{"compound": "BaSrCa2Sb2O", "space_group": "I4mm, tetragonal", "method": "r2SCAN+rVV10 and r2SCAN", "stiffness coefficient c11 [GPa]": 93.6, "stiffness coefficient c12 [GPa]": 33.6, "stiffness coefficient c13 [GPa]": 23.7, "stiffness coefficient c33 [GPa]": 73.4, "stiffness coefficient c44 [GPa]": 24.7, "stiffness coefficient c66 [GPa]": 53.6}
{"compound": "Sc3BO6", "space_group": "Cmc2_1, orthorhombic", "method": "r2SCAN meta-GGA", "stiffness coefficient c44 [GPa]": 72.8, "stiffness coefficient c55 [GPa]": 79.9, "stiffness coefficient c66 [GPa]": 50.5}
{"compound": "CaIr2P2", "space_group": "P3_221, trigonal", "method": "r2SCAN meta-GGA", "stiffness coefficient c11 [GPa]": 202, "stiffness coefficient c12 [GPa]": 121, "stiffness coefficient c13 [GPa]": 111, "stiffness coefficient c33 [GPa]": 257, "stiffness coefficient c44 [GPa]": 68.4, "stiffness coefficient c14 [GPa]": 4.9}
{"compound": "ordered Mg0.5Zn0.5Te", "space_group": "Cm, monoclinic", "method": "r2SCAN+rVV10 and r2SCAN", "stiffness coefficient c46 [GPa]": -1.0}
{"compound": "GeAsP", "space_group": "P2_1, monoclinic", "method": "r2SCAN+rVV10 and r2SCAN", "stiffness coefficient c11 [GPa]": 109, "stiffness coefficient c12 [GPa]": 29.7, "stiffness coefficient c13 [GPa]": 21.8, "stiffness coefficient c22 [GPa]": 110, "stiffness coefficient c23 [GPa]": 21.8, "stiffness coefficient c33 [GPa]": 25.5}
{"compound": "Ag2In2GeS6", "space_group": "Cc, monoclinic", "method": "r2SCAN meta-GGA", "stiffness coefficient c44 [GPa]": 16.7, "stiffness coefficient c55 [GPa]": 19.0, "stiffness coefficient c66 [GPa]": 17.3, "stiffness coefficient c15 [GPa]": -3.7, "stiffness coefficient c25 [GPa]": -0.2, "stiffness coefficient c35 [GPa]": -2.6}
{"compound": "2H epsilon-GaSe", "method": "r2SCAN+rVV10 and r2SCAN", "stiffness coefficient c11 [GPa]": 104, "stiffness coefficient c12 [GPa]": 28.1, "stiffness coefficient c13 [GPa]": 10.3, "stiffness coefficient c33 [GPa]": 32.0, "stiffness coefficient c44 [GPa]": 9.4, "experiment": "C11 = 103 GPa (295 K, ultrasound), C12 = 29 GPa (295 K, ultrasound), C13 = 12.2 GPa (Brillouin scattering), C33 = 34 GPa (295 K, ultrasound), C44 = 12.5 GPa (ε, neutron scattering)"}
{"compound": "B3 AlSb", "method": "r2SCAN+rVV10 and r2SCAN", "stiffness coefficient c11 [GPa]": 87.5, "stiffness coefficient c12 [GPa]": 42.6, "stiffness coefficient c44 [GPa]": 41.3, "experiment": "C11 = 89.4 GPa (300 K), C12 = 44.27 GPa (single crystal, 300 K), C44 = 41.55 GPa (sphalerite, 300 K, ultrasonic wave propagation)"}
{"compound": "C4H5LiO6", "space_group": "P2_1, monoclinic", "method": "r2SCAN+rVV10 and r2SCAN", "stiffness coefficient c46 [GPa]": -3.5}
{"compound": "Sr2V3O9", "space_group": "Cc, monoclinic", "method": "r2SCAN+U and HSE06", "stiffness coefficient c11 [GPa]": 175, "stiffness coefficient c12 [GPa]": 54.9, "stiffness coefficient c13 [GPa]": 68.7, "stiffness coefficient c22 [GPa]": 191, "stiffness coefficient c23 [GPa]": 62.9, "stiffness coefficient c33 [GPa]": 104}
{"compound": "Ba3CaMo2O9", "space_group": "C2, monoclinic", "method": "r2SCAN+U and HSE06", "stiffness coefficient c46 [GPa]": 7.4}
{"compound": "Y3AlS6", "space_group": "Cmc2_1, orthorhombic", "method": "r2SCAN meta-GGA", "stiffness coefficient c11 [GPa]": 141, "stiffness coefficient c12 [GPa]": 37.7, "stiffness coefficient c13 [GPa]": 44.7, "stiffness coefficient c22 [GPa]": 115, "stiffness coefficient c23 [GPa]": 36.1, "stiffness coefficient c33 [GPa]": 143}
{"compound": "CaGaO(BO3)", "space_group": "Ccc2, orthorhombic", "method": "r2SCAN meta-GGA", "stiffness coefficient c11 [GPa]": 107, "stiffness coefficient c12 [GPa]": 80.7, "stiffness coefficient c13 [GPa]": 60.1, "stiffness coefficient c22 [GPa]": 125, "stiffness coefficient c23 [GPa]": 56.5, "stiffness coefficient c33 [GPa]": 178}
{"compound": "ZnInAsTe", "space_group": "R3m", "method": "r2SCAN+rVV10 and r2SCAN", "stiffness coefficient c11 [GPa]": 97.9, "stiffness coefficient c12 [GPa]": 38.6, "stiffness coefficient c13 [GPa]": 31.5, "stiffness coefficient c33 [GPa]": 103, "stiffness coefficient c44 [GPa]": 21.6, "stiffness coefficient c14 [GPa]": -8.2}
{"compound": "Y2Mo3O12", "space_group": "Pba2, orthorhombic", "method": "r2SCAN meta-GGA", "stiffness coefficient c44 [GPa]": 30.1, "stiffness coefficient c55 [GPa]": 29.6, "stiffness coefficient c66 [GPa]": 34.6}
{"compound": "Pb2TiO(SeO3)2ClF", "space_group": "P2_1, monoclinic", "method": "r2SCAN meta-GGA", "stiffness coefficient c44 [GPa]": 25.6, "stiffness coefficient c55 [GPa]": 24.5, "stiffness coefficient c66 [GPa]": 30.3, "stiffness coefficient c15 [GPa]": 8.0, "stiffness coefficient c25 [GPa]": 5.9, "stiffness coefficient c35 [GPa]": 5.9}